| formula | space group | case | functional | cell volume per atom [A^3/atom] | observed |
|---|---|---|---|---|---|
| Ta2Ga3 | P4/m, #83 | - | DFT-PBEsol | 15.9 | - |
| SrAg4PSb | R3m, #160 | - | DFT-PBEsol | 20.8 | - |
| bcc Sn | - | - | TPSS | 26.8 | Sn (I41/amd): volume = 27.06 Å³/atom (298 K, diffraction) |
| WAl12 | Im-3, #204 | - | PET-OMat-S (machine-learned potential) | 16.8 | - |
| LaNi2P2 | I4/mmm, #139 | - | MACE-MPA-0 (machine-learned potential) | 15.3 | volume = 15.47 Å³/atom (diffraction) |
| Na2Be3S4 | P-6m2 | +1.2% biaxial strain in the (0001) plane | PET-OMat-S (machine-learned potential) | 20.9 | - |
| TeMoO6 | Pmm2, #25 | P = 12 GPa | DFT-PBE | 13.2 | - |
| GaScN2 | P-4m2, #115 | - | PET-OMat-S (machine-learned potential) | 13.2 | - |
| Li2RhAl | F-43m, #216 | - | LAK | 13.5 | volume = 13.57 Å³/atom (diffraction) |
| cubic perovskite BaTiO3 | - | - | PET-OMAD-S+D3(BJ) (machine-learned potential) | 12.3 | volume = 12.89 Å³/atom (diffraction) |
| LiBiTi2O6 | Pmm2 | +1.2% uniaxial strain along [100] | SevenNet-0 (machine-learned potential) | 13.7 | - |
| HfNbGe2 | R-3m | - | PET-OMat-S (machine-learned potential) | 19.1 | - |